DFT results

formula  symmetry  case  method  remark  heat of formation [eV per atom]  observed
PtSSe  P2_1/m  2D sheet, 1 monolayer  DFT-LDA  -  -0.4  -
Al4GeO8  C2/m  -  DFT (PBEsol)  doubtful: it includes the strain energy of another functional's geometry  -2.7  -
VOCl  Pmmn  -  DFT-LDA  doubtful: it includes the strain energy of another functional's geometry  -2.0  formation enthalpy = -607 kJ/mol (298 K)
L10 AuCu  P4/mmm  -  DFT (PBE)  doubtful: it includes the strain energy of another functional's geometry  0.0  formation enthalpy = -18 kJ/mol (at 320 K, by liquid tin solution calorimetry)
Na2SnSe3  P-1  -  DFT (PBEsol)  -  -0.7  -
Co4SiGe  Pmc2_1  -  DFT (PBEsol)  -  -0.4  -
W2S3Te  Pmn2_1  -  PBE+D3(BJ)  -  -0.7  -
Sb4SSeTe4  Pm  -  PBE+D3(BJ)  -  -0.2  -
Ge2AsP  Cm  -  PBE+D3  doubtful: it includes the strain energy of another functional's geometry  0.0  -
Al2PAs  R3m  -  DFT-LDA  -  -0.5  -
PtTe  R-3m  2D sheet, 1 monolayer  rev-vdW-DF2  -  -0.2  -
HgZn2Se3  Imm2  -  DFT (PBEsol)  -  -0.5  -
SiCO4  C222_1  -  DFT (PBE)  doubtful: it includes the strain energy of another functional's geometry  -1.7  -
YScV2Si4S4  I4mm  -  r2SCAN meta-GGA  doubtful: it includes the strain energy of another functional's geometry  -0.9  -
BiSbSTe2  C2/m  -  DFT (PBE)  -  -0.2  -
ZrMoTe4  P21/m  -  MACE-MPA-0 (machine-learned potential)  doubtful: it includes the strain energy of another functional's geometry  -0.5  -
L10 NiCu  -  -  MACE-MPA-0 (machine-learned potential)  -  0.0  -
HfSiC2  P3m1  -  r2SCAN meta-GGA  doubtful: it includes the strain energy of another functional's geometry  -0.2  -
SnGeBiSb3Te8  Pm  -  r2SCAN meta-GGA  -  0.0  -
Al3In2BN6  P1  -  revPBE+D3(BJ)  doubtful: it includes the strain energy of another functional's geometry  -0.8  -
epsilon-GaSe  -  -  PET-OMAD-S+D3(BJ) (machine-learned potential)  -  -0.5  formation enthalpy = -159 kJ/mol (298 K)
W4Te5Se3  -  2D sheet  DFT (PBEsol)  -  -0.2  -
Ti3SeS2  Cm  -  r2SCAN meta-GGA  doubtful: it includes the strain energy of another functional's geometry  -1.5  -
ScSb3SeTe5  Cm  -  SevenNet-0+D3(BJ) (machine-learned potential)  -  -0.4  -